Computed values

GGA-PBEsol gives Pb<sub>2</sub>Sb<sub>2</sub>O<sub>7</sub> (lead antimonate) in C2/m a shear modulus (Hill average) of 10.26 GPa, a Young's modulus (Hill average) of 29.55 GPa, a Poisson's ratio (Hill average) of 0.440, a longitudinal speed of sound in a polycrystal of 3.875 km/s and a transverse speed of sound in a polycrystal of 1.272 km/s.
Experimentally, CdGeAs2 (I-42d) has a thermal conductivity of 4.18 W/(m K), a thermal conductivity of 4.18 W/(m K) (single crystal, in the basal plane) and a thermal conductivity of 8.32 W/(m K) (300 K). GGA-PBEsol predicts that chalcopyrite cadmium germanium arsenide has a lowest optical phonon at the zone centre (negative if imaginary) of 41.35 cm⁻¹, a mean lattice thermal conductivity at 300 K of 6.473 W/(m K), a lattice thermal conductivity across the c axis at 300 K of 6.556 W/(m K), a lattice thermal conductivity along the c axis at 300 K of 6.307 W/(m K) and a mean lattice thermal conductivity at 300 K with a single isotope of each element of 6.540 W/(m K).